Calculated properties

At the an optimally tuned hybrid (PBE-based) level, Rb$_2$N$_3$Br [P4/mbm] shows a tuned fraction of short-range exact exchange of 40.9 % and a Wannier spread Ω of the orbital used for tuning of 2.52 Å².
At the the study of adsorption in HSE06+D4 (starting from r2SCAN's structures) level, the (110) surface of CsC2AsH6Se2 [C2/c] shows an adsorption energy E$_{ads}$ of CO calculated using HSE06 with the D4 dispersion correction of -0.22 eV.
At the r²SCAN level, OsSi17N24 [Pm] (no spin) shows a theoretical density of 3.76 g cm⁻³ and a cohesive energy of 5.93 eV/atom.
According to r²SCAN, the (001) surface of ScCeSi [I4/mmm] has a surface energy of 0.86 J m⁻².
According to r²SCAN, Rb2SnI6 [Fm-3m] has a cell volume per atom of 44.5 A^3/atom. Experiment gives it a volume of 43.36 Å³/atom (diffraction).
At the r²SCAN level, Bi$_3$Au$_2$ [P6$_3$/mmc] shows a shear modulus of 8 GPa and a Young's modulus (Y) of 24 GPa.
At the r²SCAN level, SnZr$_3$O$_8$ [P2] shows a degree of sphericity of the equilibrium crystal habit of 0.931.
At the r²SCAN level, the (311) surface of ZnCu$_2$Zr [Fm$\bar{3}$m] shows a WF of 4.12 eV.
At the the study of a defect (r2SCAN+rVV10, against HSE06's band edges) level, the C interstitial in Bi$_3$SbTe$_6$ [P2$_1$/m] shows a defect formation energy at mid-gap under the most favorable growth conditions of 3.69 eV and a midgap interstitial formation energy E$_{form}$ relative to the elemental phase of 3.69 eV.
According to r²SCAN, Ga$_4$Au$_6$La [P$\bar{6}$m2] has a K$_0$ of 114 GPa.
According to r²SCAN, InZnAsTe [R3m] has an ε$_{elec}$ from r2SCAN of 10.36.
At the r2SCAN+U level, NiMnIn2O6 [P21/c] shows a maximum local moment m$_{max}$ of 2.74 Bohr magnetons, a saturation magnetization of 0.56 T and a min(E$_{non}$-FM) − E$_{FM}$ of 9 meV per magnetic atom. In the lab, it shows an ordered moment of 3 μB (for Mn, 1.5 K, neutron powder diffraction).
According to an optimally tuned hybrid (PBE-based, with a spin-orbit correction), GaCuTeSe [I2$_1$2$_1$2$_1$] has a computed smallest vertical gap minus fundamental gap at the optimally tuned hybrid level of 0.00 eV.
According to r²SCAN, the (011) surface of YAlC [Cmcm] has a WF of 3.10 eV.
According to RPBE, the (001) surface of CuMg$_4$Y [Cmmm] (slab: large) has an E$_{ads}$(H) from RPBE of -0.54 eV.
According to r²SCAN, TiSc$_3$N$_4$ [R$\bar{3}$m] has a magnetization M of 0.00 μ_B/atom.
At the r²SCAN level, AlNi$_{14}$Mn [P4/mmm] shows a maximum local moment m$_{max}$ of 3.51 Bohr magnetons, a saturation magnetization of 0.83 T, an absolute DOS spin polarization at E$_F$ of 70 % and a min(E$_{non}$-FM) − E$_{FM}$ of 17 meV per magnetic atom.
At the r²SCAN level, RhTa$_3$ [Pm$\bar{3}$n] shows a cell volume per atom of 17.0 A^3/atom.
According to r²SCAN, the (001) surface of tripotassium vanadate (K$_3$VO$_4$) [I$\bar{4}$2m] (remark: perhaps lowered by a distortion) has a surface energy of 0.31 J m⁻².
According to r²SCAN, Ti3InB [Pm-3m] has a maximum local moment m$_{max}$ of 0.20 Bohr magnetons, a saturation magnetization of 0.00 T, an absolute DOS spin polarization at E$_F$ of 0.00 % and a min(E$_{non}$-FM) − E$_{FM}$ of -7 meV per magnetic atom.
At the r²SCAN level, the Zn interstitial in WScN$_3$ [R3c] shows a binding energy of a single interstitial Zn atom of -2.33 eV, an insertion voltage for a single Zn atom of -1.17 V, a relaxation volume Ω$_{rel}$ of an interstitial zinc atom of 14.6 Å³ and a total magnetic moment of the cell with one extra Zn atom relative to the pristine cell of 0.00 Bohr magnetons.
According to r²SCAN, MgNa$_2$SiO$_4$ [Pc] has a cell volume per atom of 12.5 A^3/atom. Experiment gives MgNa2SiO4 (Pc) a volume of 12.65 Å³/atom (diffraction).
According to r²SCAN, the (110) surface of Li2AlBO4 [I-4] has a surface energy of 1.38 J m⁻².
According to r2SCAN+rVV10, BiNa$_2$Cs$_2$ [R$\bar{3}$m] has a ΔE$_f$ of -0.37 eV/atom.
At the r²SCAN level, PrCuAl2 intermetallic [#166] shows a cell volume per atom of 19.1 A^3/atom.
According to a hydrogen-like model (on r2SCAN+rVV10's band mass), interstitial Au in PdSiSe3 [C2/m] (remark: a hydrogen-like estimate) has an E$_C$ − E$_D$ of 0.08 eV and a trap depth of the deepest defect level, relative to the nearest band edge of 0.08 eV.
At the r2SCAN+U level, VZnBiO$_5$ [P2$_1$/c] shows a shear modulus of 34 GPa and a Young's modulus (Y) of 88 GPa.
At the r²SCAN level, the (100) surface of PrEuPd4 [F-43m] shows a surface energy of 1.15 J m⁻².
According to r²SCAN, a neutral Ni monovacancy in NiLaNa [Cmcm] has a ΔM$_{tot}$ per vacancy of 0.00 Bohr magnetons.
According to r2SCAN+rVV10, Rb2SnO2 [P-1] has a formation energy of the most stable exchange antisite pair of 1.52 eV.
According to RPBE, the (10$\bar{1}$1) surface of TaSe [P$\bar{6}$m2] has an adsorption energy of CO calculated with the RPBE functional of -2.109 eV.
According to r2SCAN+rVV10, Bi$_2$Pb$_2$Se$_5$ [P$\bar{3}$m1] has a ΔE$_f$ of -0.54 eV/atom.